formula	symmetry	system	experimental value	theory	remark	result
Ni₂Al₂O₂(AsO₃)(AsO₄)	P2₁/m	-	-	r2SCAN+U	-	ΔEf -1.98 eV atom⁻¹
CuGe₂SiSbTe	P3m1	-	-	r2SCAN+rVV10	-	net magnetization 0.00 μB per atom
Pd₄Bi	R-3m	(0001) surface plane	-	r2SCAN	-	work function 4.63 eV
Li₂Mo₃Te₄	P-1	-	-	r2SCAN+rVV10	-	rigidity modulus 28 GPa; Young's modulus E 71 GPa
CuInTa₂S₄	P3m1	(0001) surface plane, another cut of the same face	-	r2SCAN+rVV10	perhaps lowered by a distortion	surface energy 0.49 J m⁻²
Cu(HSO4)2	P21/c	-	-	r2SCAN+U+rVV10	-	atomic volume 11.0 Å³ per atom
NaCaAu₂As₂	P-3m1	neutral Ca-site vacancy, Ca-rich regime	-	r2SCAN	-	defect formation enthalpy ΔHf 4.37 eV
Ga2Ge2S5	Pna21	start: r²SCAN	-	G0W0@r2SCAN	-	minimum direct G0W0 band gap (r2SCAN starting point) 3.22 eV; Eg,dir − Eg (G0W0 on r2SCAN) 0.12 eV
TaNi₂Be	P6₃/mmc	(10-13) surface plane, without spin polarization	-	PBEsol	-	surface energy 2.76 J m⁻²
YNi2	P6/mmm	-	YNi2 (Fd-3m): volume = 15.36 Å³/atom (diffraction)	LDA	-	atomic volume 16.0 Å³ per atom
zirconium(IV) chloride (ZrCl₄)	P2₁/c	-	ZrCl4 (P2/c): cohesive energy = 4.28 eV per atom (heats of formation); ZrCl4 (phase not stated): density = 2.8 g/cm³ (monoclinic)	r2SCAN+rVV10	-	ρ_calc 2.91 g/cm3; ΔE vs. competing phases 17 meV/atom; cohesive energy per atom 4.39 eV atom⁻¹
LiSrAs	Pnma	-	-	the study of doping limits (r2SCAN, against HSE06's band edges)	-	E_pin(p-type) − E_VBM -0.76 eV; n-type doping limit below the conduction band minimum -0.08 eV